First-principles data

Sr$_{3}$Co$_{2}$Se$_{5}$Cl$_{2}$ (I4/mmm, #139)
functional: rev-vdW-DF2
volume: 23.8 Å³ per atom

TaNbO$_{5}$ (Pm, #6), +1% (010) biaxial strain
functional: CHGNet 0.3.0 (machine-learned potential)
volume: 14.5 Å³ per atom

InAlSb$_{2}$ (P$\bar{4}$m2, #115)
functional: DFT (PBE)
volume: 33.3 Å³ per atom

10H-silicon carbide (P3m1, #156), uniaxial [0001] strain of -1%
functional: GFN1-xTB (tight binding)
volume: 11.2 Å³ per atom
measured: unstrained SiC (P3m1): volume = 10.34 Å³/atom (diffraction)

NbMoS$_{3}$Se (P3m1, #156)
functional: PBE+D3(BJ)
volume: 18.5 Å³ per atom

HfNb2V3N6 (P3m1), +1% uniaxial strain along [11-20]
functional: SevenNet-0 (machine-learned potential)
volume: 10.1 Å³ per atom

Ge$_{5}$Sn$_{7}$ (Pmm2, #25)
functional: PET-OMAD-S (machine-learned potential)
volume: 29.6 Å³ per atom

TiTaW$_{2}$ (P$\bar{3}$m1, #164), uniaxial [11$\bar{2}$0] strain of +2%
functional: PET-OMAD-S (machine-learned potential)
volume: 16.2 Å³ per atom

Pt5AgCu3Al3 (P2/m), -3% biaxial strain in the (100) plane
functional: EAM (force field)
remark: doubtful: it relaxed to a cell whose proportions differ from the given one's by over 8%
volume: 13.8 Å³ per atom

B$_{2}$NP (Pmm2, #25), P = 1.5 GPa
functional: DFT (LDA)
volume: 11.4 Å³ per atom

Pb$_{2}$GaSbO$_{6}$ (P4/mmm, #123), uniaxial [110] strain of +2.25%
functional: SevenNet-l3i5 (machine-learned potential)
volume: 13.1 Å³ per atom

CaOsO$_{2}$Se (P4/mmm, #123), P = 9 GPa
functional: DFT (PBE)
volume: 15.5 Å³ per atom

AlB2-type scandium diboride, P = 3 GPa
functional: DFT (PBEsol)
volume: 9.7 Å³ per atom
measured: ScB2 (P6/mmm) at ambient pressure: volume = 10.08 Å³/atom (diffraction)

Mo$_{2}$Se$_{3}$Te (P3m1, #156), +1.5% (0001) biaxial strain
functional: PBE+D3(BJ)
volume: 21.3 Å³ per atom

Al$_{2}$PAs (P3m1, #156)
functional: DFT (PBE)
volume: 22.2 Å³ per atom

Ti$_{2}$AlC MAX phase (P6$_{3}$/mmc, #194), P = 12 GPa
functional: DFT (PBE)
volume: 13.0 Å³ per atom

BaSrMgO$_{3}$ (Imm2, #44)
functional: CHGNet 0.3.0 (machine-learned potential)
volume: 16.9 Å³ per atom

HfSiC$_{2}$ (P6$_{3}$mc, #186)
functional: MACE-MPA-0 (machine-learned potential)
remark: doubtful: it relaxed to a cell whose proportions differ from the given one's by over 8%
volume: 13.0 Å³ per atom

BaAl2HfO6 (Imm2)
functional: SevenNet-l3i5 (machine-learned potential)
volume: 11.2 Å³ per atom

BaTiCO (P3m1, #156)
functional: DFT (PBEsol)
volume: 18.3 Å³ per atom

H3AlO3 (P212121)
functional: PBE+D3(BJ)
volume: 6.7 Å³ per atom
measured: H3AlO3 (P21/c): volume = 7.54 Å³/atom (diffraction)

rock salt lead(II) selenide (Fm$\bar{3}$m, #225), -0.8% (001) biaxial strain
functional: GFN1-xTB (tight binding)
volume: 25.6 Å³ per atom
measured: unstrained PbSe (Fm-3m): volume = 28.67 Å³/atom (298 K, diffraction)

RbLaNiO$_{3}$ (Imm2, #44), P = 2 GPa
functional: PET-OMat-S (machine-learned potential)
volume: 15.3 Å³ per atom

germanium (Ge)
functional: MACE-MPA-0 (machine-learned potential)
volume: 23.4 Å³ per atom
measured: volume = 22.64 Å³/atom (298 K, diffraction)

Cu$_{2}$BiS$_{3}$ (P2$_{1}$/c, #14), uniaxial [100] strain of +1.5%
functional: PET-OMat-S (machine-learned potential)
volume: 22.2 Å³ per atom

Ag$_{6}$GeCrS$_{8}$ (Pm, #6), +2% (010) biaxial strain
functional: DFT (PBEsol)
volume: 21.3 Å³ per atom

Li (Im-3m), started as bcc
functional: PET-MAD-S 1.6 (machine-learned potential)
volume: 21.4 Å³ per atom
measured: volume = 21.63 Å³/atom (293 K, diffraction)

GaAlNAs (P3m1, #156), +1% (0001) biaxial strain
functional: DFT (PBE)
volume: 17.4 Å³ per atom

MgIn$_{2}$HfO$_{6}$ (P$\bar{3}$m1, #164), uniaxial [11$\bar{2}$0] strain of +2.25%
functional: DFT (r2SCAN)
volume: 12.8 Å³ per atom

Ge$_{2}$Si$_{2}$C (R3m, #160), -2% (0001) biaxial strain
functional: GFN1-xTB (tight binding)
volume: 17.9 Å³ per atom

hafnium monosilicide (HfSi) (P6$_{3}$/mmc, #194), input structure: wurtzite (B4)
functional: DFT (PBE)
volume: 24.0 Å³ per atom
measured: HfSi (Pnma): volume = 16.97 Å³/atom (diffraction)

O'3-sodium nickelate (C2/m, #12)
functional: PET-OMat-S (machine-learned potential)
remark: not the ground state
volume: 10.2 Å³ per atom
measured: volume = 9.98 Å³/atom (diffraction)